Calculated properties

formula	space group	system	method	remark	result	experimental value
Al2Te5	C2/m, no. 12	same cell size and shape as Tl2Te5	HSE	-	calculated band gap 0.00 eV	-
Ca4MgTe5	R-3m, no. 166	under 6 GPa pressure	GW (G₀W₀@PBE)	-	calculated smallest direct gap 3.292 eV	-
V3WSi2C6	P3m1, no. 156	P3m1-type order, 33% pairs of dissimilar atoms	r²SCAN	doubtful: it includes the strain energy of another functional's geometry	energy relative to the P3m1 order with 0% unlike pairs -17.17 meV/atom	-
InGaAl8As4Sb6	Pm	-	B1WC	-	onset of strong absorption (10 per μm) 2.667 eV; reflectance at 589 nm 31.36 %; refractive index at 589 nm 3.542; extinction coefficient at 589 nm 0.114; refractive index at 193 nm 1.162; extinction coefficient at 193 nm 2.630	-
MnCrB8	P2/m, no. 10	-	LDA	-	density of states within about 0.2 eV of the Fermi level 0.267 states/eV per atom; spin polarisation near the Fermi level 28.94 %; largest spin moment on one atom 0.406 μB	-
GeSbTe3	R3m, no. 160	(0001) in-plane biaxial strain of +1.5%	vdW-DF2	-	density of states within about 0.2 eV of the Fermi level 0.603 states/eV per atom	-
In2Al5P3As4	R3m, no. 160	under 4 GPa pressure	r²SCAN	-	lattice constant a 3.970 Å; lattice constant c 68.33 Å; density 4.044 g/cm³; mean distance to the nearest neighbour 2.408 Å; shortest distance from Al to its first shell of neighbours 2.322 Å; longest distance from Al to its first shell of neighbours 2.428 Å	-
L10 CoPt	P4/mmm	-	OFR2	-	volume 13.0 Å³/atom	volume 13.34 Å³/atom (diffraction)
Na2CdBr4	Cmmm, no. 65	uniaxially strained by -1.5% along [001]	LDA	-	mean electron mass 0.32 m_e	-
In7GaSe4S4	P3m1	+1.5% uniaxial strain along [0001], other dimensions held	r2SCAN+D3(BJ)	-	mean electron mass 0.20 m_e	-
Ag2Al2S3Te	C2, no. 5	-	SCAN	doubtful: it includes the strain energy of another functional's geometry	energy of formation -0.77 eV/atom	-
YPt2NiGa4	R-3m	-	SevenNet-l3i5 (machine-learned potential)	without LO-TO splitting	top optical phonon 186 cm-1	-
Sc3In3Sb2Se4	P-1, no. 2	-	GGA-PBEsol	-	energy of formation -0.86 eV/atom	-
W4Se5O3	Cm, no. 8	-	LDA	doubtful: it includes the strain energy of another functional's geometry	energy of formation -1.15 eV/atom	-
Zn4GaAlO7	P6_3/mmc, no. 194	-	r²SCAN	-	density 5.500 g/cm³; mean distance to the nearest neighbour 1.937 Å; lattice constant a 3.157 Å; lattice constant c 32.89 Å; mean distance from the Ga site to its 6 nearest neighbours 2.060 Å	-
BaPdBiO6	P312, no. 149	-	GGA-PBEsol	-	energy of formation -1.19 eV/atom	-
Sc4FeCo3	P4/mmm, no. 123	-	rMS-RPBEl	-	spin polarisation near the Fermi level 18.18 %; largest spin moment on one atom 0.829 μB	-
TaW3S2Se6	P-6m2, no. 187	-	rev-vdW-DF2	-	volume 20.3 Å³/atom	-
Ge5CdSe4Te2	Pmm2	-	r²SCAN	-	density 5.960 g/cm³; mean distance to the nearest neighbour 2.837 Å; lattice constant a 3.724 Å; lattice constant b 11.87 Å; lattice constant c 6.599 Å; mean distance from the Cd site to its 6 nearest neighbours 2.991 Å	-
Fe3Co	Immm	+3% biaxial strain in the (010) plane	r²SCAN	-	volume 11.9 Å³/atom	-
W6PtAl	P4/mmm, no. 123	same cell size and shape as W6PtNi	r²SCAN	-	calculated band gap 0.00 eV	-
Nb2PtNi	P21/m	on the lattice of Hf2PtNi	r²SCAN	-	mean distance to the nearest neighbour 2.653 Å; mean distance from the Nb site to its 7 nearest neighbours 2.771 Å	-
half-Heusler MgCuSb	F-43m, no. 216	biaxially strained by +3% in the (001) plane, cell otherwise fixed	PET-OMat-S (machine-learned potential)	-	lowest optical phonon at the zone centre (negative if imaginary) 130.8 cm⁻¹	-
Cs2CdZnF6	Fm-3m	-	r²SCAN	-	energy of formation -2.76 eV/atom	-
Hf2SnSe6	C2/m, no. 12	-	HSE	-	calculated band gap 0.99 eV	-
cadmium tin diarsenide	Ama2, no. 40	(001) in-plane biaxial strain of +0.75%	r²SCAN	-	density of states within about 0.4 eV of the Fermi level 0.106 states/eV per atom; energy relative to the unstrained cell 0.528 meV/atom; mean in-plane stress, positive in tension 0.466 GPa	-
Sr5N2Se2	C2/m, no. 12	-	GGA-PBEsol	-	lowest optical phonon at the zone centre (negative if imaginary) 54.67 cm⁻¹	-
MgRhCo2C	P4/mmm	-	GGA-PBEsol	-	transverse speed of sound in a polycrystal 3.930 km/s; elastic Debye temperature 581.2 K	-
Mg7SnO8	R-3m, no. 166	-	GGA-PBEsol	-	hole mass (harmonic mean over directions) 1.351 m_e	-
GeAs4S7	P-3m1, no. 164	-	LDA	-	energy of formation -0.25 eV/atom	-
VSnSe4	C2/m	-	HSE	-	net moment 0.26 μB/atom	-
Mg2CdZn2Se5	I-4m2, no. 119	uniaxially strained by +1.2% along [100]	TASK	-	calculated band gap 3.17 eV	-